DFT results

Compound & Symmetry & experimental value & Method & Volume [Å³/atom] \\
\hline
SrAl2O4 & I-4 & SrAl2O4 (P21): volume 13.71 Å³/atom (diffraction) & r2SCAN & 14.6 \\
orthorhombic Ca$_{2}$Pd$_{2}$Be & Immm & - & r2SCAN & 20.0 \\
Sc2Rh6C & Fm-3m & - & r2SCAN & 13.9 \\
tetragonal Rb$_{3}$AuPb$_{4}$H$_{2}$ & P$\bar{4}$m2 & - & r2SCAN+rVV10 & 33.0 \\
tetragonal SrIn$_{2}$Pb$_{2}$ & I4/mmm & - & PBEsol & 31.5 \\
In4Te4SeS & P3m1 & - & r2SCAN+rVV10 & 31.8 \\
tetragonal La$_{4}$H$_{9}$ & P4/mmm & - & r2SCAN+rVV10 & 13.7 \\
tetragonal NaCu$_{2}$NbS$_{4}$ & P$\bar{4}$2m & NaCu2NbS4 (Ama2): volume 23.76 Å³/atom (293 K, diffraction) & r2SCAN+rVV10 & 25.3 \\
monoclinic Sr$_{8}$Al$_{12}$O$_{21}$Te$_{2}$ & Cm & - & r2SCAN & 18.5 \\
rhombohedral Sr$_{2}$H$_{2}$(BH$_{4}$)I & R3m & - & r2SCAN & 16.9 \\
monoclinic RbSeO$_{2}$F & Cc & - & r2SCAN & 18.2 \\
delafossite LaCuO2 & R-3m & volume 18.10 Å³/atom (diffraction) & r2SCAN & 18.2 \\
tetragonal PtZr$_{2}$N$_{2}$ & I4/mmm & - & r2SCAN & 12.9 \\
monoclinic TlLu(SO$_{4}$)$_{2}$ & C2/m & - & r2SCAN+rVV10 & 15.8 \\
BaZn7S8 & P-4m2 & - & r2SCAN & 20.6 \\
orthorhombic Ba$_{2}$SrSbN & Cmcm & - & r2SCAN+rVV10 & 31.2 \\
hexagonal WMoSe$_{2}$S$_{2}$ & P$\bar{6}$m2 & - & r2SCAN+D4 & 19.4 \\
rhombohedral silver indium telluride (AgInTe$_{2}$) & R$\bar{3}$m & AgInTe2 (I-42d): volume 33.02 Å³/atom (diffraction) & r2SCAN & 27.2 \\
MgCd3Se4 & I-42m & - & rev-vdW-DF2 & 28.4 \\
tetragonal Na$_{4}$IrGe & I422 & - & r2SCAN & 23.4 \\
YSeI & Pmmn & - & PBE & 40.8 \\
thiogallate-type cadmium thioaluminate & - & volume 22.82 Å³/atom (diffraction) & r2SCAN & 22.8 \\
orthorhombic SrCu$_{2}$GeSe$_{4}$ & Ama2 & - & r2SCAN+rVV10 & 23.4 \\
Ag$_2$TmAsS$_4$ & P2, #3 & - & r2SCAN+rVV10 & 20.7 \\
LiMnAs & P4/nmm & volume 18.72 Å³/atom (diffraction) & r2SCAN+rVV10 & 17.9 \\
rhombohedral ordered BaMg$_{1.5}$Cd$_{0.5}$ & R$\bar{3}$m & - & r2SCAN & 32.9 \\
InBO2 & P63/m & - & r2SCAN & 22.0 \\
orthorhombic magnesium indium telluride (MgIn$_{2}$Te$_{4}$) & Pmn2$_{1}$ & - & r2SCAN+rVV10 & 35.1 \\
rhombohedral AgNOF$_{6}$ & R3 & - & r2SCAN+D4 & 12.9 \\
tetragonal KLi$_{2}$SbS$_{4}$ & I$\bar{4}$2m & - & r2SCAN & 24.0 \\
tetragonal germanium disulfide (GeS$_{2}$) & P4$_{2}$/nmc & GeS2 (I-42d): volume 22.88 Å³/atom (diffraction) & r2SCAN+D4 & 22.4 \\
orthorhombic lithium dihydrogen arsenate (LiH$_{2}$AsO$_{4}$) & Ama2 & LiH2AsO4 (Pna21): volume 11.31 Å³/atom (diffraction) & r2SCAN+rVV10 & 9.7 \\